Simulation summary

Experiment gives KFeO2 (Pbca) a volume of 15.55 Å³/atom (diffraction).
Task: estimate the r2SCAN+U result for potassium monoferrite in C2/c.
Answer: volume 18 Å³ per atom

In the lab, NiP (Pbca) shows a volume of 12.72 Å³/atom (diffraction).
Task: estimate the r2SCAN+rVV10 result for nickel monophosphide in Pbca.
Answer: volume 12 Å³ per atom

Task: estimate the r2SCAN+U result for Sr16Cu8O23 in P-1.
Answer: volume 15 Å³ per atom

Task: estimate the r2SCAN result for Fe₆Al₂C in Fm3̄m.
Answer: volume 12 Å³ per atom

Q: What does r2SCAN+rVV10 give for Mn₂CdSn in I4/mmm?
A: The volume is 18 Å³ per atom.

Q: What does r2SCAN+rVV10 give for HgGa₂S₂ in Pbca?
A: The volume is 24 Å³ per atom.

Task: estimate the r2SCAN result for LuCo₄Ge₂ in P4₂/mnm.
Answer: volume 14 Å³ per atom

Q: What does r2SCAN give for SrMo₂SnAs₆ in P1̄?
A: The volume is 22 Å³ per atom.